Simulation summary

With PET-OMAD-S (machine-learned potential), we obtain for HgZn3S2Se2 [P3m1] a volume of 22.2 Å³ per atom.

Calculations on antifluorite Mg2Sn [Fm-3m] (at 4 GPa) with WC yield a volume of 24.0 Å³ per atom. Measurements on Mg2Sn (Fm-3m) at ambient pressure find a volume of 25.80 Å³/atom (diffraction).

With GGA-PBEsol, we obtain for LiNbO3-type ZnGeO3 (+1% isotropic strain within the (0001) plane) an electron effective mass of 0.21 electron masses.

With rev-vdW-DF2, we obtain for Cd2ZnO3 [C2/m] (remark: doubtful: it includes the strain energy of another functional's geometry) a formation energy of -1.01 eV per atom.

Calculations on Mg2SnSiO6 [R3] (+1.2% uniaxial strain along [0001]) with GGA-PBE (remark: without LO-TO splitting) yield a highest zone-center phonon of 669 cm⁻¹.

Calculations on Cs4GaVAs4 [I222] with PET-OMat-S (machine-learned potential) yield a lowest optical phonon at the zone centre (negative if imaginary) of 32.18 cm⁻¹.

With SevenNet-0 (machine-learned potential), we obtain for YHF [F-43m] (with the lattice vectors of ScHF) (remark: without LO-TO splitting) a highest zone-center phonon of 412 cm⁻¹.

Calculations on PdNi [Pm-3m] with rSCAN yield a magnetic moment of 0.56 μB per atom.

Calculations on wurtzite ZnO [P63mc] with PBE+D3(BJ) yield a transverse speed of sound in a polycrystal of 2.648 km/s and an elastic Debye temperature of 387.5 K. Experiment gives ZnO (P63mc) a transverse speed of sound of 2.803 km/s (zincite, polycrystal, 298 K, 99% dense, ultrasonic interferometry) and a Debye temperature of 414 K (calorimetric, T→0 limit from published cryogenic heat capacities).

Calculations on a two-dimensional crystal of Mo2SeS3 with r2SCAN+rVV10 (remark: doubtful) yield an ionization energy of 5.75 eV.

Calculations on LaAs [P63/mmc] (starting prototype: wurtzite) with GGA-PBE yield a calculated band gap of 0.17 eV.

With DFT-LDA, we obtain for AgIn [Fd-3m] a volume of 19.4 Å³ per atom.

Calculations on NbOCl3 [P42/mnm] (at 1.5 GPa) with rSCAN yield an electron effective mass of 1.03 electron masses.

With GGA-PBE, we obtain for Sr2HfTiO6 [P4/mmm] a volume of 13.2 Å³ per atom.

Calculations on WMo2VSeO7 [Cm] with PBE+D3(BJ) yield a volume of 12.6 Å³ per atom.

With GGA-PBE, we obtain for Al3BN4 [Cm] a hole mass (harmonic mean over directions) of 0.819 m_e.

Calculations on WMoSe4 [P-6m2] (-1.5% isotropic strain within the (0001) plane) with GW (G0W0 from PBEsol) yield a calculated band gap of 1.19 eV. Experiment gives Mo0.5W0.5Se2 (monolayer, P63/mmc) an optical gap of 1.63 eV (monolayer, 12 K, photoluminescence).

Calculations on MoRuN [I-4m2] (pressurized to 12 GPa) with r²SCAN yield a density of states within about 0.2 eV of the Fermi level of 0.769 states/eV per atom.

With r²SCAN, we obtain for Au2CuSn3 [C2/m] (-2.4% isotropic strain within the (100) plane) a lattice constant a of 13.41 Å, a lattice constant b of 4.205 Å, a lattice constant c of 8.940 Å, a density of 10.72 g/cm³, a mean distance to the nearest neighbour of 2.677 Å and a shortest distance from Au to its first shell of neighbours of 2.625 Å.

Calculations on Co2Al3Sn [Fd-3m] with GGA-PBE yield a magnetic moment of 0.00 μB per atom.

Calculations on Sn2Si3C5 [Cm] with MACE-MPA-0 (machine-learned potential) yield a volume of 12.6 Å³ per atom.

With GGA-PBEsol, we obtain for a two-dimensional crystal of Sc2Se2Te a mean distance to the nearest neighbour of 2.678 Å, a height between the outermost atoms of 6.440 Å, a lattice constant a of 3.934 Å and a mean distance from the Sc site to its 6 nearest neighbours of 2.799 Å.

With WC, we obtain for TlNaF2 [R-3m] (with the lattice vectors of KNaF2) a calculated band gap of 2.51 eV.

With revPBE, we obtain for TiMoCo2 [Fm-3m] a magnetic moment of 0.91 μB per atom.

With r²SCAN, we obtain for beta1-Ni3Si (+3.6% isotropic strain within the (111) plane) (remark: doubtful) a density of states within about 0.2 eV of the Fermi level of 0.453 states/eV per atom.

With vdW-DF-cx, we obtain for Mn2CoNiP2 [P21/m] (+4.5% shear strain between [001] and [010]) a magnetic moment of 0.83 μB per atom.

Calculations on Ga2AlAs3 [Imm2] (-1% isotropic strain within the (001) plane) with SevenNet-l3i5 (machine-learned potential) yield a volume of 23.6 Å³ per atom.

With GGA-PBE, we obtain for FeGeSi [Ima2] (ferromagnetic (100) sheets with alternating magnetization) a magnetic moment of 0.00 μB per atom.

Calculations on Hf2N2O [Cmc21] with PBE+rVV10L yield a volume of 20.1 Å³ per atom.

Calculations on Co3Si [P63/mmc] (spins ferromagnetic) with r²SCAN (remark: doubtful: it includes the strain energy of another functional's geometry) yield a formation energy of -0.16 eV per atom.

Calculations on Ga4AlAs5 [I-4] (-0.8% isotropic strain within the (001) plane) with GGA-PBEsol yield a hole mass (harmonic mean over directions) of 0.106 m_e, an energy relative to the unstrained cell of 1.048 meV/atom and a mean in-plane stress, positive in tension of -0.917 GPa.

With r²SCAN, we obtain for ZnIn2GeO6 [P-6m2] a formation energy of -1.67 eV per atom.